First-principles data

InGaSTe [P3m1] by r2SCAN+D3(BJ) → cell length a 3.962 Å, unit cell dimension c 16.70 Å, density 5.034 g/cm³, avg. NN distance r_NN 2.574 Å
SrGeP2O8 [C2/m], +2.4% biaxial strain in the (001) plane by r2SCAN → cell length a 8.040 Å, lattice parameter b 5.211 Å, unit cell dimension c 7.251 Å, density 3.836 g/cm³, avg. NN distance r_NN 1.649 Å, shortest P–X distance (X in the first shell) 1.503 Å
Cs3O4F [I4/mmm], at 4 GPa by r2SCAN → cell length a 4.145 Å, unit cell dimension c 19.76 Å, density 4.710 g/cm³, avg. NN distance r_NN 2.066 Å, shortest O–X distance (X in the first shell) 1.335 Å, longest center-to-vertex distance in the O coordination polyhedron 1.335 Å
IrRu5 [Cmmm], -2% biaxial strain in the (001) plane by r2SCAN → cell length a 3.725 Å, lattice parameter b 11.17 Å, unit cell dimension c 3.869 Å, density 14.40 g/cm³, avg. NN distance r_NN 2.625 Å, shortest Ru–X distance (X in the first shell) 2.612 Å
ordered AlP0.2Sb0.8 [I-4], at 4.5 GPa by HSE06 → cell length a 9.318 Å, unit cell dimension c 5.898 Å, density 4.235 g/cm³, avg. NN distance r_NN 2.475 Å, shortest P–X distance (X in the first shell) 2.349 Å, longest center-to-vertex distance in the P coordination polyhedron 2.349 Å
Tl2BiO5 [C2/c], -1.5% uniaxial strain along [100] by r2SCAN → cell length a 11.37 Å, lattice parameter b 5.828 Å, unit cell dimension c 7.813 Å, density 9.510 g/cm³, avg. NN distance r_NN 2.190 Å, shortest O–X distance (X in the first shell) 2.162 Å
C9H9ClO3 [P21], at 2 GPa by r2SCAN+D3(BJ) → cell length a 5.880 Å, lattice parameter b 6.569 Å, density 1.718 g/cm³, avg. NN distance r_NN 1.159 Å, shortest H–X distance (X in the first shell) 1.016 Å, longest center-to-vertex distance in the H coordination polyhedron 1.090 Å [measured: C9H9ClO3 (P21): a = 6.377, b = 6.972, c = 10.514 Å (122 K, on the paper's own axes)]
Cs4K2SbP [P-6m2], -1% uniaxial strain along [0001] by HSE06 → cell length a 6.089 Å, unit cell dimension c 11.64 Å, density 3.389 g/cm³, avg. NN distance r_NN 3.638 Å, shortest Cs–X distance (X in the first shell) 3.725 Å, longest center-to-vertex distance in the Cs coordination polyhedron 4.057 Å
HgGeTe [C2/m] by PBEsol (remark: doubtful) → cell length a 19.68 Å
Al2SSe2 [Cc], -1% uniaxial strain along [001] by HSE06 → cell length a 11.66 Å, lattice parameter b 6.661 Å, unit cell dimension c 7.277 Å, density 3.336 g/cm³, avg. NN distance r_NN 2.276 Å, shortest Al–X distance (X in the first shell) 2.181 Å
TiMoReS6 [P3m1], at 2 GPa by r2SCAN+rVV10 → cell length a 3.229 Å, unit cell dimension c 17.41 Å, density 5.519 g/cm³, avg. NN distance r_NN 2.397 Å, shortest Ti–X distance (X in the first shell) 2.391 Å, longest center-to-vertex distance in the Ti coordination polyhedron 2.410 Å
AgNi2IO6 [R3] by PBEsol (remark: not the ground state; doubtful: the run may have ended in a false, metastable or unconverged electronic or spin state) → cell length a 5.229 Å, unit cell dimension c 14.38 Å, density 6.555 g/cm³